DFT results

- rhombohedral GeAs$_{2}$Te$_{4}$ (R$\bar{3}$m, rhombohedral), R-3m order with 40% unlike pairs: r2SCAN+rVV10 a 4.095 Å, c lattice constant 40.10 Å, density 6.269 g/cm^3, average nearest-neighbor distance ⟨d$_{NN}$⟩ 2.878 Å [experiment: GeAs2Te4 (trigonal, R-3m): a = 4.083, c = 40.38 Å, density 6.26 g/cm³ (X-ray density)]
- Na4IrS4 (C2/m): HSE06 hybrid DFT (remark: not the ground state) DOS within ~0.2 eV of E$_{F}$ 0.067 states/eV per atom, spin polarization P close to the Fermi level -99.96 %, highest spin moment of any atom 1.441 μB
- monoclinic BaIn$_{2}$O$_{4}$ (P2$_{1}$/m, monoclinic): HSE06 hybrid DFT calculated VBM–CBM gap 3.7 eV [experiment: BaIn2O4 (monoclinic, P21/c): band gap 2.8 eV (powder, diffuse reflectance)]
- orthorhombic Ir$_{3}$WO$_{8}$ (Immm, orthorhombic): r2SCAN meta-GGA highest spin moment of any atom 0.358 μB
- orthorhombic MgLi$_{2}$SiS$_{2}$Se$_{2}$ (Fmm2, orthorhombic): M06 calculated VBM–CBM gap 4.2 eV
- monoclinic Zn$_{4}$SSe$_{3}$ (Pm, monoclinic): HSE06 hybrid DFT volume 22 Å³ per atom
- orthorhombic Rb$_{2}$GeSb$_{2}$ (Ibam, orthorhombic): DFT (PBEsol) polycrystalline transverse sound velocity 1.201 km s⁻¹, Debye temperature from elastic constants 118.1 K
- tetragonal Ba$_{2}$HfSe$_{4}$ (I4/mmm, tetragonal): HSE06 hybrid DFT volume 31 Å³ per atom
- Sn2SiSSe5 (P3m1): LAK average electron effective mass 0.51 m₀
- MnB4 (Immm), spins up-up-down: DFT (PBEsol) volume 7 Å³ per atom [experiment: MnB4 (C2/m): volume 7.33 Å³/atom (diffraction)]
- FeIn2 (Fddd), on the lattice of OsIn2: DFT (PBEsol) average nearest-neighbor distance ⟨d$_{NN}$⟩ 2.772 Å, mean Fe-site bond distance (CN = 10) 2.883 Å
- rhombohedral Co$_{2}$NiAl$_{5}$ (R$\bar{3}$m, rhombohedral), at 1.5 GPa: DFT (PBEsol) a 2.695 Å, c lattice constant 51.02 Å, density 4.834 g/cm^3, average nearest-neighbor distance ⟨d$_{NN}$⟩ 2.534 Å, shortest Co–X distance (X in the first shell) 2.430 Å, longest Co bond length in the first coordination shell 2.695 Å